| formula | symmetry | lab value | method | V/N [Å^3/atom] |
|---|---|---|---|---|
| orthorhombic As₂Se₃ | Cmcm, #63 | As2Se3 (P21/c): volume = 25.93 Å³/atom (diffraction) | DFT (r2SCAN) | 28.9 |
| ScPSe4 | P21 | - | hybrid DFT (HSE06) | 28.8 |